Calculated properties

PBEsol gives Al6ScMg [P4/mmm] (-1% biaxial strain parallel to (001)) an electronic density of states near the Fermi level (within about 0.2 eV) of 0.385 states/eV per atom, an elastic strain energy of 1.799 meV atom⁻¹ and a half-trace of the in-plane stress tensor (compression negative) of -1.798 GPa.

vdW-DF3-opt2 predicts that AuRb2Cs2Br2Cl [P2/m] (remark: doubtful) has a CBM effective mass of 0.64 m0.

OFR2 gives Al3Ru2 [I4/mmm] an electronic density of states near the Fermi level (within about 0.2 eV) of 0.254 states/eV per atom.

rVV10 predicts that CAl4Cl6O [R3m] has a calculated min. direct gap of 2.438 eV.

PBEsol gives Sn2Ta [Fddd] a K_0 of 115 GPa.

AK13 gives Tl3SeO3F3 [R3m] a median ħω of optical transitions of 7.923 eV.

PBEsol gives Cd3MgS2Se2 [R3m] a frequency of the lowest Γ-point optical mode (negative values denote imaginary frequencies) of 29.94 1/cm.

HSE06 gives SnHf2O [Cc] an electronic density of states near the Fermi level (within about 0.2 eV) of 0.177 states/eV per atom, an arithmetic mean of the Voigt and Reuss shear moduli of 52.41 GPa, a modulus of elasticity (Hill average) of 139.3 GPa, a ν (Hill average) of 0.329, a v_L (polycrystal) of 4.285 km s⁻¹ and a polycrystalline shear wave velocity of 2.162 km s⁻¹.

PBEsol predicts that Pd7V [I4/mmm] (+3% biaxial strain parallel to (110)) has an elastic strain energy of 28.15 meV atom⁻¹ and a half-trace of the in-plane stress tensor (compression negative) of 10.07 GPa.

PBEsol gives Bi2GeO5 [Cmc21] (-1.5% biaxial strain parallel to (001)) a mean atomic volume of 14.2 A^3/atom. Measurements on unstrained Bi2GeO5 (Cmc21) find a volume of 14.46 Å³/atom (diffraction).

r2SCAN gives SnVO4 [I41md] (parallel spins) a highest spin magnetic moment among all atomic sites of 1.022 μ_B.

HSE06 gives Mo4Ti5 [P-3m1] (+1.2% biaxial strain parallel to (10-10)) a calculated band gap of 0.00 eV.

HSE06 predicts that Mn2AlGa [P4/mmm] has a magnetization M of 2.02 μB/atom.

optPBE-vdW predicts that Zr4TiAl3 [Fmmm] has an electronic density of states near the Fermi level (within about 0.2 eV) of 1.056 states/eV per atom, a spin polarisation in the vicinity of the Fermi level of -0.01 % and a highest spin magnetic moment among all atomic sites of 0.425 μ_B.

r2SCAN predicts that Ba6Se4S [C2/m] (+2% biaxial strain parallel to (100)) has a longest S–neighbour distance in the first coordination sphere of 3.286 Å and a strain perpendicular to the (100) plane of -1.688 %.

PBEsol+DMFT gives Fe4TiMg [F-43m] (ε = +1% along [111], all other strain components zero) a maximum long-time d-shell magnetic moment in the paramagnetic phase of 0.926 μ_B, a largest unscreened (instantaneous) d-shell local moment of 1.971 μ_B and a quasiparticle mass renormalization of 2.282.